Simulation summary

When GdScS3 (Pnma) is measured, the band gap is 2.1 eV (optical band gap). With HSE06, we obtain for GdScS3 in Pnma (on the r2SCAN structure) a theoretical minimum direct band gap of 2.90 eV.
Experiment gives B4C (R-3m) a longitudinal speed of sound of 13.3 km/s (ceramic, elastic shock wave velocity), a transverse speed of sound of 8.75 km/s (ceramic, hot pressed, 97% purity, 99% dense, average of seven samples, ultrasonic pulse-echo) and a Debye temperature of 1480 K (polycrystal, from elastic constants, ultrasonic pulse-echo overlap). Calculations on B4C in Cm with vdW-DF2 yield a longitudinal velocity of sound of 14.2 km/s, a transverse sound velocity of 9.11 km/s and a Debye temperature (Θ_D) of 1525 K.